Formula  Space group  Case  Functional  Remark  Result  experimental value
TaNbNi  Fmmm, no. 69  -  DFT-HSE06  doubtful: it includes the strain energy of another functional's geometry  ΔE_f -0.17 eV per atom  -
CV2  P-3m1, no. 164  +5.4% shear strain between [0001] and [1-100]  DFT-r2SCAN  -  mean NN distance 2.009 Å; shortest C–neighbor distance in the first coordination shell 2.009 Å; d_max from C to its first coordination shell 2.022 Å  -
beta-Y2NCl3  C2/m  -  MS1  -  volume 24.1 Å3/atom  volume 21.86 Å³/atom (diffraction)
HfTe2  P6_3mc, no. 186  at 6 GPa  r²SCAN+D3(BJ)  -  calculated energy band gap 0.00 eV  -
SrMgGa2  Fm-3m, no. 225  -  MACE-MPA-0 (machine-learned potential)  -  Hill shear modulus 8.68 GPa; aggregate Young's modulus Y (VRH) 23.93 GPa; elastic stiffness constant C11 59.00 GPa; elastic stiffness constant C12 19.79 GPa; elastic stiffness constant C44 4.67 GPa; ν_H 0.379  -
Sr2Cu2Ag  Immm  -  rSCAN  doubtful: it includes the strain energy of another functional's geometry  ΔE_f -0.07 eV per atom  -
Au7Zn  Fm-3m, no. 225  -  DFT-r2SCAN  -  a-axis lattice constant 8.187 Å; density 17.48 g/cc; mean NN distance 2.894 Å  -
FeIr3Rh  Cm  -  DFT (LDA)  not the ground state  N(E) within ~0.4 eV of E_F 1.161 states/eV per atom; degree of spin polarisation around E_F 0.89 %; largest on-site spin moment 2.290 μ_B  -
InGa3AlN5  R3m, no. 160  +1.6% biaxial strain in the (0001) plane, other dimensions held  HISS  -  calculated lowest direct band-gap energy E_dir 2.795 eV; strain energy E_s 8.941 meV atom⁻¹; average in-plane stress (tensile positive) 7.379 GPa  -
NaHgInBr6  P312, no. 149  -  DFT-r2SCAN  -  density 4.851 g/cc; mean NN distance 2.749 Å; a-axis lattice constant 7.014 Å; lattice parameter c 6.571 Å; average distance from the Na site to its 6 nearest neighbors 3.020 Å  -
Ti2V3Pd  R-3m  on the lattice of Ti2V3Ni  MACE-MPA-0 (machine-learned potential)  without LO-TO splitting  maximum zone-center phonon frequency (no LO-TO splitting) 313 cm⁻¹  -
Pb2Cd2S3Se  R-3m, no. 166  -  DFT-r2SCAN  -  calculated energy band gap 0.88 eV  -
Cs3RbAu2P2  Pm, no. 6  -  DFT (LDA)  -  average electron effective mass 0.31 mₑ  -
purple plague (AuAl2)  -  -1.5% biaxial strain in the (111) plane, other dimensions held  HSEsol+SOC  without LO-TO splitting  maximum zone-center phonon frequency (no LO-TO splitting) 290 cm⁻¹  -
ZrTiGe2O8  Immm, no. 71  at 5 GPa  PET-OMat-S (machine-learned potential)  -  volume 10.6 Å3/atom  -
Ta4N3  I4/mmm, no. 139  -  DFT-HSE06  -  ΔE_f -1.03 eV per atom  -
Cs3Rb3H3BrCl2  Cm  -  DD-PBE0+SOC  -  calculated energy band gap 5.95 eV  -
Pd2CuSn4  R-3m  -  HISS  -  calculated energy band gap 0.00 eV  -
YGa3N4  I-42m, no. 121  -  DFT-PBEsol  without LO-TO splitting  maximum zone-center phonon frequency (no LO-TO splitting) 631 cm⁻¹  -
Ti2S3Te  P3m1  -  r²SCAN+rVV10  -  ΔE_f -1.40 eV per atom  -
L12 Pd3Sn  Pm-3m  -0.75% biaxial strain in the (111) plane  DFT-PBEsol  -  volume 15.6 Å3/atom  unstrained Pd3Sn (Pm-3m): volume 15.71 Å³/atom (diffraction)
Cu2TlGaS4  I-4  -  WC  -  volume 20.4 Å3/atom  -
BaCaCuGe  R3m, no. 160  -  DFT (LDA)  -  N(E) within ~0.2 eV of E_F 0.873 states/eV per atom; Fermi velocity averaged over the Fermi surface 2.612 10⁵ m/s  -
CdY2Ag  P4/mmm, no. 123  -  WC  -  volume 23.5 Å3/atom  -